First-principles data

According to DFT-r2SCAN, Ag2CdSiSTe3 (space group Cm) (Cm order with 50% unlike pairs) has an atomic volume of 29.1 Å^3/atom.

Experimentally, Nb0.5Mo0.5 (alloy, bcc, Im-3m) has a Debye temperature of 380 K (calorimetric). At the PET-OMAD-S (machine-learned potential) level, NbMo (space group Pm-3m) shows a Debye characteristic temperature from elastic data of 321.6 K.

According to DFT-PBEsol, TaNb5C6 (space group Amm2) has a near-Fermi-level density of states (DOS, window half-width ≈ 0.4 eV) of 0.750 states/eV per atom.

At the PET-OMat-S (machine-learned potential) level, Pt4Zr4CN (space group C2/m) shows an atomic volume of 18.3 Å^3/atom.

At the DFT-PBEsol level, ScFe2CoC (space group P4/mmm) (remark: doubtful: the cell is unstable against strain in DFT) shows a C44 of 111.3 GPa, a Poisson's ratio νH in the Hill approximation of 0.239, a longitudinal sound velocity vl (polycrystalline) of 7.344 km s⁻¹, a transverse wave speed cT in a polycrystalline solid of 4.303 km s⁻¹ and a Debye characteristic temperature from elastic data of 645.1 K.

According to TASK, RbTlAg2Te2 (space group P-3m1) (on the lattice of RbKAg2Te2) has a computed smallest valence-to-conduction band gap at the same k-point of 1.267 eV.

At the DFT-r2SCAN level, LiSe (space group Cmce) shows an electron effective mass of 0.57 m0.

At the MS-B86bl level, BaRhIrSn2 (space group P4/nmm) shows an atomic volume of 23.2 Å^3/atom.

At the DFT-HSE06 level, Rb2PbTe2 (space group Ibam) (+1.5% biaxial strain in the (001) plane, other dimensions held) shows a computed energy band gap of 1.92 eV.

At the MS1 level, Ag2GeS2Te (space group Imm2) (+3% [001]/[100] shear strain) shows a computed smallest valence-to-conduction band gap at the same k-point of 0.343 eV.

At the EAM (force field) level, W2NiAg (space group Pmm2) (under an applied pressure of 4 GPa) shows an atomic volume of 15.7 Å^3/atom.

Experimentally, Nb (Im-3m) has a volume of 18.07 Å³/atom (diffraction). At the DFT-r2SCAN level, hexagonal close-packed columbium shows an atomic volume of 18.6 Å^3/atom.

According to DFT-HSE06, a freestanding sheet of C3NH5I (keeping the C3NH5Br lattice) (remark: without LO-TO splitting) has a highest-frequency Γ mode without LO–TO splitting of 3216 cm-1.

According to DFT-r2SCAN, WTa5Ti2 (space group P-4m2) has a near-Fermi-level density of states (DOS, window half-width ≈ 0.2 eV) of 0.904 states/eV per atom, a G_VRH of 60.25 GPa, an isotropic Young's modulus in the Voigt–Reuss–Hill (VRH) scheme of 164.0 GPa, a C11 of 292.0 GPa, a C12 of 134.8 GPa and a C13 of 156.8 GPa.

At the DFT-r2SCAN level, La2BiTe (space group Cmme) shows a formation energy per atom of -1.60 eV/atom.

Measurements on unstrained C12H10Cl2HgN2O4 (P-1) find a volume of 11.63 Å³/atom (298 K, diffraction). According to rVV10, C12H10Cl2HgN2O4 (space group P-1) (-3% biaxial strain in the (001) plane) has an atomic volume of 10.7 Å^3/atom.